First-principles data

* Cd2Pb2Se3Te (P3m1): GGA-PBEsol electron effective mass m* 0.27 m₀
* Hf₃Pt₂NiSi₃ (P3m1): GGA-PBEsol elastic stiffness constant C33 292.1 GPa, elastic stiffness constant C44 72.97 GPa, Poisson's ratio (Voigt–Reuss–Hill average) 0.308, polycrystalline P-wave velocity 4.921 km s⁻¹, transverse wave speed cT in a polycrystalline solid 2.593 km s⁻¹, elastic-constant Debye temperature TD 332.8 K
* 4H-SiC (P63mc), started as P63mc (form 2): MEAM (force field) cell volume per atom 10.4 Å³ per atom; vs lab value: SiC (R3m): volume 10.33 Å³/atom (diffraction)
* ordered MgSe₀.₂Te₀.₈ (I-4): PBEsol+D3 cell volume per atom 31.5 Å³ per atom